compound  space group  experiment  method  average volume per atom [Å3/atom]
Sr2CuF6  Cmce  volume 14.88 Å³/atom (diffraction)  r2SCAN  14.9